Computed values

Formula	Space group	System	Functional	Remark	Electron affinity [eV]	experiment
monoclinic TiGeO4	P2_1/c	(001) surface, 4.9 Å thin film	PBEsol	-	4.72	-
monoclinic WMoS2Se2	P2/m	sheet, layer count 1	rVV10	doubtful	4.50	-
Rb4OBr2	I4/mmm	(100) surface, 10.8 Å film	r2SCAN	-	1.20	-
CsMgBr3	P63/mmc	(10-10) surface, 6.5 Å film	PBEsol	-	1.51	-
2H-tungsten disulfide	P6_3/mmc	sheet, 2 ML	LDA	-	3.80	WS2 (R3m): electron affinity = 3.62 eV (film, 1 layer, inverse photoemission with UPS)
tetragonal Al5P4Sb	I-4	(100) surface, 4.4 Å thin film	rev-vdW-DF2	-	5.05	-
Li2TeS3	P21/c	(001) surface, 7.7 Å film	PBEsol	-	4.40	-
orthorhombic Al2AsSb	Pmc2_1	(010) surface, 7.2 Å thin film	PBEsol	-	4.13	-
monoclinic tin platinum sulfide (Sn2PtS6)	C2/m	sheet, layer count 1	optB88-vdW	-	4.93	-
monoclinic Bi2Sb2STe5	Cm	sheet, 2 ML	r2SCAN+D3(BJ)	-	4.43	-
monoclinic In4AlAs3Sb2	Cm	(010) surface, 6.5 Å thin film	r2SCAN+D4	-	4.43	-
orthorhombic cesium actinium fluoride (CsAc2F7)	Cmmm	(100) surface, 7.8 Å thin film	HSE06	-	1.32	-
Ge3Se4	C2/m	(010) surface, 5.6 Å film	PBEsol+D3(BJ)	-	4.54	-
monoclinic In4AlP4Sb	Cm	(11-20) surface, 6.3 Å thin film	r2SCAN	-	4.53	-
orthorhombic mercury selenide	Pmmn	(100) surface, 10.8 Å thin film	r2SCAN	-	4.87	-
trigonal uranium bismuth oxide (UBi2O6)	P-3m1	(11-20) surface, 7.8 Å thin film	HISS	-	2.92	-
monoclinic hafnium zirconium titanium selenide (Hf2ZrTiSe8)	P2	sheet, layer count 1	LDA	-	5.56	-
orthorhombic barium tin oxide (BaSn2O3)	Imma	(001) surface, 5.1 Å thin film	HSE06	-	2.60	-
tetragonal Sr2MnO3Cl	P4/nmm	(100) surface, 7.7 Å thin film	r2SCAN	-	3.18	-
monoclinic mercury zinc telluride (HgZn3Te4)	Cm	(010) surface, 4.4 Å thin film	HSE06	-	3.04	-
RhGaSe3	P21/m	sheet, 2 layers	sX-LDA	-	4.74	-
monoclinic zirconium palladium germanide (ZrPdGe)	P2_1/m	(010) surface, 3.9 Å thin film	HSE06	doubtful: this k-mesh is coarse for a metal	4.27	-
zinc-blende ZnTe	-	(110) surface, 8.6 Å thin film	LAK	-	3.00	ZnTe (zincblende, F-43m): electron affinity = 3.53 eV
tetragonal double perovskite barium yttrium tantalate	-	(100) surface, 5.9 Å thin film	r2SCAN+D3(BJ)-ATM	-	1.12	-